Simulation summary

Tl2KRbBr2Cl2 in P2/m by r2SCAN0 → computed band gap 5.18 eV
CsSbTe2 in R3m by GGA-PBEsol → average electron effective mass 0.14 m₀
In2Rh in Fm-3m by BEEF-vdW → C44 26.63 GPa, Poisson's ratio from the Hill-averaged bulk and shear moduli 0.356, polycrystalline P-wave velocity 3.784 km s⁻¹, S-wave velocity of the polycrystalline material 1.788 km s⁻¹, Debye temperature from elastic wave velocities 212.8 K
Al3InSb4 in P3m1, (11-20)-plane biaxial strain: +3%, cell clamped out of plane by PET-OMat-S (machine-learned potential) → softest optical mode frequency at q = 0 (negative if unstable) 34.54 cm^-1
Al2Se3 in Cm by PET-MAD-S 1.6+D3(BJ) (machine-learned potential) → average volume per atom 22.8 Å³ per atom; vs experiment: Al2Se3 (Cc): volume = 24.63 Å³/atom (diffraction)
TiHfB4 in P6/mmm, m/n superlattice, m = 2, n = 2 by r²SCAN (remark: doubtful: the average over energy may be far from the value at the Fermi level itself, and can even change the other way) → mean density of states in a window of roughly ±0.4 eV centred on E_F 0.115 states/eV per atom
Zn3Cd2MgSe6 in P3m1 by GGA-PBEsol → average volume per atom 24.8 Å³ per atom
rhombohedral graphite (C) in R-3m, uniaxial strain ε = -2% along [11-20] by SCAN+rVV10 → E_strain 12.52 meV/atom, uniaxial tensile stress (negative in compression) -22.87 GPa
Al2NaKSi2 in P4mm by LDA → average volume per atom 21.9 Å³ per atom
Pt3In2S2 in R-3m, on the lattice of Rh3In2S2 by HSE → computed band gap 0.00 eV
AlB3N4 in P-4m2, -1.5% uniaxial strain along [110] by evGW0@r2SCAN → computed direct gap E_g,dir 5.228 eV
In2NAs in P3m1 by HSE → average volume per atom 21.3 Å³ per atom
GaLa2Ge3 in C2 by r²SCAN → mean density of states in a window of roughly ±0.4 eV centred on E_F 0.403 states/eV per atom, max. Γ phonon freq. (computed cell) 251.0 cm^-1
Zr2SSeTe2 in P3m1, uniaxial strain ε = -0.5% along [11-20] by r2SCAN+D3(BJ) → average volume per atom 27.4 Å³ per atom
ZrBaLi2O4 in I-42m by MACE-MPA-0 (machine-learned potential) → softest optical mode frequency at q = 0 (negative if unstable) 131.2 cm^-1
AgCuAl2Te4 in I-42m by GGA-PBEsol (remark: doubtful) → static relative permittivity 11.8
LaIrSiP in P4/nmm by MACE-MPA-0 (machine-learned potential) → average volume per atom 20.0 Å³ per atom
Sr5S4Se in C2/m by r²SCAN → hole conductivity effective mass (directional harmonic mean) 0.556 m₀
RbNaZnO2 in C2/c, on the lattice of KNaZnO2 by r²SCAN → computed direct gap E_g,dir 2.609 eV
RuMo2Nb3 in P4/mmm by HSE → mean density of states in a window of roughly ±0.4 eV centred on E_F 0.478 states/eV per atom
CuSrTeF in P4/nmm, uniaxial strain ε = -2.4% along [100] by GGA-PBEsol (remark: without LO-TO splitting) → highest optical phonon frequency at Γ 282 cm^-1
Al4CuCoTi4 in Amm2 by SevenNet-l3i5 (machine-learned potential) → S-wave velocity of the polycrystalline material 2.876 km s⁻¹, Debye temperature from elastic wave velocities 392.9 K
Al2GaBN4 in P3m1 by PET-OMAD-S (machine-learned potential) → K_0 214 GPa
Ga3CuBa in I4mm by GGA-PBEsol → ρλ figure of merit for basal-plane transport 10.96 10⁻¹⁶ Ω m², c-axis resistivity–mean free path product 19.72 10⁻¹⁶ Ω m², Poisson's ratio from the Hill-averaged bulk and shear moduli 0.266, polycrystalline P-wave velocity 4.020 km s⁻¹, S-wave velocity of the polycrystalline material 2.270 km s⁻¹, Debye temperature from elastic wave velocities 274.2 K
Zr2C in R-3m by r²SCAN (remark: without LO-TO splitting) → highest optical phonon frequency at Γ 561 cm^-1
SrLiNaBr4 in Cm, 4 GPa by DD-RSH-CAM → computed direct gap E_g,dir 7.227 eV
Zn4CdSSe4 in I-4m2 by GW (G₀W₀@HSE06) → computed direct gap E_g,dir 2.641 eV
SnPb2STeSe in C2 by PET-OMat-S (machine-learned potential) (remark: doubtful: the cell and its end members may not have kept one structure) → mixing energy relative to Pb2SnSSe2 and Pb2SnSTe2 in the Imm2 structure 11.15 meV/atom
MoHfSe3Te in P3m1 by revTPSS (remark: doubtful: it includes the strain energy of another functional's geometry) → formation energy from the elements -0.82 eV/atom
Be5MgS2Te4 in P3m1, uniaxial strain ε = -3% along [0001] by r²SCAN (remark: without LO-TO splitting) → highest optical phonon frequency at Γ 639 cm^-1
Ta7Mo in Cmmm, -0.8% biaxial strain in the (010) plane by optPBE-vdW → mean density of states in a window of roughly ±0.2 eV centred on E_F 1.223 states/eV per atom, E_strain 1.812 meV/atom, half-trace of the in-plane stress tensor (compression negative) -2.085 GPa
YKS2 in R-3m by HSE → computed direct gap E_g,dir 4.109 eV